[PET-OMat-S (machine-learned potential)] WZ aluminum arsenide: average volume per atom = 23.6 Å³/atom [experiment: AlAs (F-43m): volume 22.67 Å³/atom (diffraction)]
[rVV10] GeGaSbTe₄, sheet, bilayer, 180° twist, Te on top of Ga: density of electronic states g(E) within roughly 0.2 eV on either side of the Fermi level = 0.685 states/eV per atom, bilayer E_bind per unit area = 0.438 J/m²
[DFT (PBE)] WSSe, sheet, bilayer, 180° twist, S on top of W (remark: doubtful): conduction band minimum below the vacuum level = 3.24 eV
[PBE+D3(BJ)] Pt₂SSeTe₂ (space group #156): average volume per atom = 21.1 Å³/atom
[PET-OMat-S (machine-learned potential)] MnFeCoNi (space group Pmmn), 1 + 1 superlattice: average volume per atom = 11.5 Å³/atom
[DFT (PBE)] CsRbAu2Te2 (space group Pmm2), 1 + 1 superlattice: computed electronic band gap = 1.37 eV
[DFT (r2SCAN)] HfZrSO (space group P-6m2), 2 + 2 superlattice: average volume per atom = 14.7 Å³/atom
[DFT (PBEsol)] Mg₂TeSe (space group #123), periodic 1/1 multilayer: average volume per atom = 23.5 Å³/atom
[LDA+SOC] Ga₂TeSe, sheet, bilayer, 0° twist, Te at the hollow site (remark: doubtful): conduction band minimum below the vacuum level = 4.80 eV
[DFT (PBEsol)] PdAuSn₄Bi₄ (space group #17), periodic 2/2 multilayer: E_f = -0.13 eV per atom
[PBE+D3] In₂SbBi (space group #160) (remark: doubtful: it includes the strain energy of another functional's geometry): E_f = -0.04 eV per atom
[PBE+D3] indium monoselenide (InSe), sheet, bilayer, 0° twist, Se at the hollow site: ionization potential (IP) = 5.63 eV
[PET-OMat-S (machine-learned potential)] ZrTiN₂ (space group #187), periodic 3/3 multilayer: average volume per atom = 10.9 Å³/atom
[PET-OMAD-S+D3(BJ) (machine-learned potential)] hafnium tetrachloride (HfCl₄) (space group #13): average volume per atom = 25.4 Å³/atom [experiment: volume 27.35 Å³/atom (diffraction)]
[DFT (LDA)] Al₂AsP (space group #156), periodic 1/1 multilayer: reciprocal of the direction-averaged inverse hole effective mass = 0.319 mₑ
[HSE06@PBE] BiSbSTe2, sheet (remark: doubtful): conduction band minimum below the vacuum level = 4.07 eV